When HfSnSe<sub>3</sub> (space group Pnma) is calculated with r²SCAN+rVV10, the atomic volume is 26.8 Å³/atom.

We ran r²SCAN on Ni<sub>2</sub>Cu<sub>5</sub>Al (space group P4/mmm) and found that its atomic volume is 11.4 Å³/atom.

When tetragonal Cs2HgSnTe4 (space group I-42m, tetragonal) is calculated with r²SCAN+rVV10, the atomic volume is 38.8 Å³/atom.

We ran r²SCAN+U on LuAlMoO<sub>6</sub> (space group Pna2<sub>1</sub>) and found that its atomic volume is 10.7 Å³/atom.

When TiW3Re4 (space group Im-3m) is calculated with r²SCAN, the atomic volume is 15.2 Å³/atom.

When Bi3Pt3O11 (space group Pn-3) is calculated with r²SCAN, the atomic volume is 12.2 Å³/atom.

We ran HSE06 on BeP2 (space group P21) and found that its atomic volume is 16.1 Å³/atom.

When Ba<sub>4</sub>CaSb<sub>3</sub>O<sub>12</sub> (space group Im-3m) is calculated with r²SCAN, the atomic volume is 14.8 Å³/atom.

We ran r²SCAN+rVV10 on CsTeO<sub>2</sub>F (space group Cm) and found that its atomic volume is 20.3 Å³/atom.

When CuBeAuSnTe4 (space group I-4) is calculated with HSE06+D3, the atomic volume is 26.8 Å³/atom.

When LiTaW<sub>3</sub>N<sub>6</sub> (space group P6<sub>3</sub>22) is calculated with r²SCAN, the atomic volume is 10.2 Å³/atom.

We ran PBEsol on Ba<sub>2</sub>Pd (space group P4/mmm) and found that its atomic volume is 41.3 Å³/atom.

When Li<sub>8</sub>Mn<sub>8</sub>Ga<sub>9</sub>SbTe<sub>24</sub> (space group I-4m2) is calculated with HSE06, the atomic volume is 30.6 Å³/atom.

When Ti<sub>2</sub>FeNiSb<sub>2</sub> (space group I-42d) is calculated with LAK, the atomic volume is 18.1 Å³/atom.

We ran r²SCAN on Sc<sub>2</sub>GaAl<sub>5</sub> (space group I4mm) and found that its atomic volume is 17.3 Å³/atom.

We ran r²SCAN+rVV10 on CaMg<sub>2</sub>Bi<sub>2</sub> (space group P-3m1) and found that its atomic volume is 29.7 Å³/atom. When it is measured, the volume is 29.57 Å³/atom (173 K, diffraction).

We ran r²SCANh on GeNb2O5S (space group Cc) and found that its atomic volume is 14.3 Å³/atom.

When SbF (space group R-3m) is calculated with vdW-DF-cx, the atomic volume is 19.1 Å³/atom.

When MgSc(CN<sub>2</sub>)N (space group P2<sub>1</sub>/m) is calculated with r²SCAN, the atomic volume is 11.1 Å³/atom.

When Bi<sub>2</sub>Sn<sub>2</sub>Te<sub>3</sub> (space group R-3m) is calculated with r²SCAN+rVV10, the atomic volume is 32.5 Å³/atom.

When Li<sub>10</sub>Ca<sub>9</sub>La<sub>6</sub>Mg<sub>4</sub>Au<sub>16</sub>Te<sub>15</sub> (space group P4/mmm) is calculated with r²SCAN, the atomic volume is 24.7 Å³/atom.

When FeNiSi<sub>4</sub> (space group I4<sub>1</sub>/amd) is calculated with r²SCAN, the atomic volume is 12.8 Å³/atom.

We ran r²SCAN on NdAu2Al2 (space group P4/nmm) and found that its atomic volume is 20.1 Å³/atom.

We ran r²SCAN+rVV10 on BaCu2GeTe4 (space group P3121) and found that its atomic volume is 30.2 Å³/atom.

When SnO (space group P2<sub>1</sub>2<sub>1</sub>2<sub>1</sub>) is calculated with r²SCAN, the atomic volume is 19.6 Å³/atom. Measurements on SnO (P4/nmm) find a volume of 17.46 Å³/atom (diffraction).

We ran r²SCAN on Y<sub>2</sub>Mo<sub>3</sub>O<sub>12</sub> (space group C2/c) and found that its atomic volume is 13.4 Å³/atom. When Y2Mo3O12 (P-421m) is measured, the volume is 16.54 Å³/atom (293 K, diffraction).

When Ba<sub>2</sub>TaO<sub>4</sub> (space group I4/mmm) is calculated with r²SCAN, the atomic volume is 16.0 Å³/atom.

We ran HSE06 on WRuGe (space group F-43m) and found that its atomic volume is 16.6 Å³/atom.

We ran r²SCAN+rVV10 on MgCd3Ge2Te3Se3 (space group R3m) and found that its atomic volume is 28.5 Å³/atom.

When MgSb3Te2 (space group P-3m1) is calculated with r²SCAN+rVV10, the atomic volume is 28.9 Å³/atom.

We ran r²SCAN+U on LiIrMo<sub>3</sub>O<sub>8</sub> (space group P6<sub>3</sub>mc) and found that its atomic volume is 10.8 Å³/atom.

When Nd<sub>2</sub>Ge<sub>3</sub>Te<sub>5</sub>Se<sub>5</sub> (space group Pmn2<sub>1</sub>) is calculated with vdW-DF3-opt2, the atomic volume is 27.2 Å³/atom.